DFT results

ordered Hg0.5Zn0.5S (No. 156) was studied in PBEsol, where its a-axis lattice constant equals 3.948 Å, its c equals 6.578 Å, its crystallographic density Dx equals 6.173 g/cc and its average nearest-neighbor distance equals 2.378 Å.

Within PBEsol+SOC, Nb2MoZn (No. 123) (remark: doubtful) is found to have an average Fermi velocity of 3.900 10⁵ m/s.

Within r2SCAN+D3(BJ), ordered PdSe0.5S1.5 (No. 164) is found to have a ΔEf of -0.32 eV/atom.

ordered BeTe0.75Se0.25 (No. 38) (+3% (010) biaxial strain) was studied in PET-MAD-S 1.6+D3(BJ) (machine-learned potential), where its average volume per atom equals 22.5 Å³ per atom.

Within PBE0, 2H-YCuO2 (P63/mmc) (+1.6% biaxial strain in the (10-10) plane, other dimensions held) is found to have a computed band gap of 4.73 eV. In experiments on unstrained YCuO2 (phase not stated), the optical gap is 3.5 eV.

AgCu8 (No. 139) was studied in r²SCAN, where its density of states within about 0.2 eV of the Fermi energy equals 0.290 states/eV per atom.

half-Heusler NbCoGe was studied in LDA, where its ε(0) equals 33.0.

Within r²SCAN, Hg3PClI2 (No. 6) (remark: without LO-TO splitting) is found to have a top zone-centre optical mode of 333 1/cm.

potassium hexafluoroaurate (No. 148) was studied in r²SCAN, where its crystallographic density Dx equals 4.976 g/cc, its average nearest-neighbor distance equals 2.030 Å, its a-axis lattice constant equals 7.461 Å, its c equals 7.269 Å and its ⟨d⟩ from the K site to its 12 NNs equals 2.890 Å. In the lab, it shows a = 7.496 Å (single crystal, 200 K, single-crystal XRD).

Within HSE12s, MgAs2 (No. 98) is found to have a hole effective mass (harmonic mean over directions) of 0.331 m_0, a G_VRH of 20.99 GPa, a VRH Young's modulus of 54.02 GPa, an elastic stiffness constant C11 of 51.83 GPa, an elastic stiffness constant C12 of 37.19 GPa and an elastic stiffness constant C13 of 29.38 GPa.

YPd (No. 63) (+1.2% uniaxial strain parallel to [010]) was studied in r²SCAN, where its average volume per atom equals 22.4 Å³ per atom.

Within r2SCAN+D3(BJ)-ATM, HfSn2Te6 (No. 148) (2 GPa) is found to have a density of states within about 0.2 eV of the Fermi energy of 0.587 states/eV per atom.